DFT results

r2SCAN gives rhombohedral scandium vanadium arsenide (ScVAs2) (space group R-3m) (remark: doubtful: it includes the strain energy of another functional's geometry) a formation energy of -0.99 eV atom⁻¹.

WC gives monoclinic titanium tantalum tungsten silicide (TiTaWSi6) (space group P2) an average DOS within approximately ±0.2 eV of the Fermi level of 0.340 states/eV per atom.

PBE+D3(BJ) predicts that monoclinic HfPtS2Se2 (space group Pm) (+6.75% shear deformation between [010] and [100]) has a minimum optical phonon frequency ω_min at the Γ point (imaginary modes negative) of 73.54 cm^-1.

HSE06+D3(BJ) predicts that Zn2SSe (space group P3m1) has a calculated lowest direct bandgap of 2.744 eV.

Buckingham (force field) gives anatase TiO2 (space group I4_1/amd) (uniaxially strained by -2% along [110]) a minimum optical phonon frequency ω_min at the Γ point (imaginary modes negative) of 210.2 cm^-1.

HSE06@PBE predicts that RbSrLaTeO6 (space group F-43m) (+0.8% biaxial strain in the (111) plane) (remark: doubtful: the cells may differ in a second way, such as a distortion that only some of them made, so their differences needn't come from the stated change) has a calculated VBM–CBM gap of 4.84 eV.

In the lab, LiNbO3 (hexagonal, R3c) shows a formation enthalpy of -1365.2 kJ/mol (298 K). PBEsol gives paraelectric LiNbO3 (space group R-3c) a formation energy of -2.60 eV atom⁻¹.

MS2 predicts that rhombohedral ordered AlP0.5As0.5 (space group R3m) has a calculated lowest direct bandgap of 2.600 eV.

PET-OMat-S+D3(BJ) (machine-learned potential) gives trigonal SiSSe (space group P3m1) (in the GeSSe lattice) a GH of 14.21 GPa, a Young's modulus (Voigt–Reuss–Hill average) of 33.52 GPa, a second-order elastic constant C11 of 110.2 GPa, a second-order elastic constant C12 of 28.40 GPa, a second-order elastic constant C13 of 1.08 GPa and a second-order elastic constant C33 of 3.31 GPa.

PBE gives rhombohedral ordered Al1.5In0.5O3 (space group R3) a me* of 0.35 m_e.

GW (G₀W₀@LDA) predicts that cubic lithium copper antimonide (Li2CuSb) (space group F-43m) (biaxial ε∥ = +2%, (001) plane) has a calculated lowest direct bandgap of 1.367 eV.

PBE gives InAlO3 (space group Cc) (+3% uniaxial strain along [010]) a volume of 15.6 Å³ per atom.

rSCAN predicts that orthorhombic ordered AlP0.4As0.6 (space group Imm2) (in the Ga5P2As3 lattice) has a calculated VBM–CBM gap of 1.65 eV.

MACE-MPA-0 (machine-learned potential) gives CdIn4As4Se (space group R3m) a GH of 18.72 GPa, a Young's modulus (Voigt–Reuss–Hill average) of 49.91 GPa, a second-order elastic constant C11 of 80.23 GPa, a second-order elastic constant C12 of 36.40 GPa, a second-order elastic constant C13 of 31.47 GPa and a second-order elastic constant C33 of 90.02 GPa.

MACE-MPA-0 (machine-learned potential) predicts that trigonal cadmium copper oxide (CdCu5O6) (space group P3m1) has a GH of 14.51 GPa, a Young's modulus (Voigt–Reuss–Hill average) of 41.79 GPa, a second-order elastic constant C11 of 140.4 GPa, a second-order elastic constant C12 of 117.0 GPa, a second-order elastic constant C13 of 93.64 GPa and a second-order elastic constant C33 of 152.0 GPa.

In experiments on unstrained AlF3 (R-3c), the band gap is 11.0 eV (approximate value). GW (G₀W₀@PBE) gives alpha-AlF3 (space group R-3c) (+2.25% shear deformation between [1-100] and [11-20]) a calculated VBM–CBM gap of 12.50 eV.

r2SCAN predicts that rhombohedral yttrium aluminum oxide (YAl3O6) (space group R3) (in the InAl3O6 lattice) (remark: doubtful) has a direction-averaged hole mass mh (harmonic mean) of 1.975 m_e.

HSE06@PBE predicts that a two-dimensional structure of hafnium zirconium sulfide (Hf2ZrS6) (-2% in-plane biaxial strain) has a CBM depth below vacuum of 4.91 eV.

r2SCAN predicts that a two-dimensional structure of chromium molybdenum oxide (CrMoO6) (-1% in-plane biaxial strain) (remark: doubtful) has a CBM depth below vacuum of 7.74 eV.

In the lab, MgB2 (P6/mmm) shows a volume of 9.68 Å³/atom (diffraction). MACE-MPA-0 (machine-learned potential) gives AlB2-type MgB2 a volume of 9.5 Å³ per atom.

LDA gives alpha-NiS (space group P6_3/mmc) (uniaxially strained by -1% along [1-100]) an average DOS within approximately ±0.2 eV of the Fermi level of 0.599 states/eV per atom, a strain energy of 0.320 meV atom⁻¹ and a uniaxial stress (+ tensile, − compressive) of -0.976 GPa.

Experiment gives C (phase not stated) at ambient pressure a band gap of 5.33 eV (insulating carbon (diamond)). GW (G₀W₀@PBEsol) gives lonsdaleite (C) (pressure: 6 GPa) a calculated VBM–CBM gap of 4.42 eV.

PBE gives cubic NaAsF6 (space group Fm-3m) a GH of 7.56 GPa, a Young's modulus (Voigt–Reuss–Hill average) of 20.54 GPa, a second-order elastic constant C11 of 59.31 GPa, a second-order elastic constant C12 of 6.45 GPa and a second-order elastic constant C44 of 2.09 GPa.

PBE+U gives cubic gadolinium thallium boride (Gd6Tl23B) (space group Fm-3m) an a-axis length of 15.42 Å.